Calculated properties

At the DFT-PBEsol level, ordered GaAs<sub>0.8</sub>Sb<sub>0.2</sub> [I-4m2] (remark: without LO-TO splitting) shows an ω<sub>max</sub>(Γ) of 266 cm⁻¹.
According to DFT-r2SCAN, KScO<sub>2</sub> [P6<sub>3</sub>/mmc] has a theoretical density of 3.536 g/cm3, an average nearest-neighbor distance ⟨d<sub>NN</sub>⟩ of 2.287 Å, a cell length a of 3.211 Å, a c-axis length of 12.21 Å and an average Sc-site bond length (6 nearest neighbors) of 2.149 Å. When KScO2 (α-NaFeO2 type, R-3m) is measured, the density is 3.46 g/cm³ (powder).
At the RPA@r2SCAN level, Ta<sub>2</sub>TiC<sub>3</sub> [I4/mmm] shows a ΔE<sub>f</sub> of -0.84 eV per atom.
According to DFT-HSE06, Ga5AlP6 [P3m1] has a calculated smallest direct gap of 2.619 eV.
According to PET-OMAD-S (machine-learned potential), Mg<sub>2</sub>ScPd<sub>2</sub> [C2/m] (+1.6% strain along the [001] axis, no transverse cell relaxation) has an E<sub>strain</sub> of 1.714 meV atom⁻¹ and a uniaxial stress σ (positive in tension) of 1.905 GPa.
At the DFT-r2SCAN level, ScInY<sub>2</sub>N<sub>4</sub> [Cm] shows an electron effective mass m* of 0.39 m_0.
At the PET-MAD-S 1.6 (machine-learned potential) level, K3Zn2F7 [I4/mmm] (+2.4% biaxial strain in the (100) plane) shows an atomic volume of 14.9 Å^3/atom. In experiments on unstrained K3Zn2F7 (I4/mmm), the volume is 14.60 Å³/atom (diffraction).
At the DFT-r2SCAN level, La<sub>3</sub>SeS<sub>2</sub> [P-3m1] (cell parameters taken from Y<sub>3</sub>SeS<sub>2</sub>) shows a ρ<sub>ab</sub> (phonon-limited, 300 K) of 13.44 μΩ·cm, a phonon-limited resistivity along the c axis at 300 K of 13.10 μΩ·cm, an electron-phonon coupling constant λ of 0.336 and a 300 K electron mean free path of 9.722 nm.
At the PET-OMat-S (machine-learned potential) level, BeCu<sub>2</sub>SnTe<sub>4</sub> [I-42m] shows a ΔE<sub>f</sub> of -0.20 eV per atom.
According to DFT (LDA), InGaB2N4 [Amm2] (+1.2% uniaxial strain along [010]) has an E<sub>strain</sub> of 1.251 meV atom⁻¹ and a uniaxial stress σ (positive in tension) of 4.184 GPa.
According to DFT-HSE06, Sr<sub>2</sub>HfSnO<sub>6</sub> [C2/m] has a calculated VBM–CBM gap of 5.89 eV.
At the r2SCAN+D3(BJ) level, SrAu<sub>6</sub>F<sub>8</sub> [R-3] (remark: doubtful: it includes the strain energy of another functional's geometry) shows a ΔE<sub>f</sub> of -1.21 eV per atom.
According to WC, Ti3Mg2 [R-3m] has an electronic DOS in a window of about ±0.2 eV centered on the Fermi energy of 1.305 states/eV per atom, a spin polarization near the Fermi level of 0.72 % and a largest on-site spin moment of 0.740 μ_B.
At the DFT-r2SCAN level, ZrTi2InC [P4/mmm] shows a theoretical density of 6.314 g/cm3, an average nearest-neighbor distance ⟨d<sub>NN</sub>⟩ of 2.335 Å, a cell length a of 4.260 Å, a c-axis length of 4.548 Å and an average Zr-site bond length (2 nearest neighbors) of 2.274 Å.
According to MN12-L, LaTeF [P4/nmm] has an electron effective mass m* of 0.42 m_0.
At the DFT-PBEsol level, K<sub>2</sub>WO<sub>2</sub>F<sub>4</sub> [C2/m] shows an atomic volume of 15.3 Å^3/atom.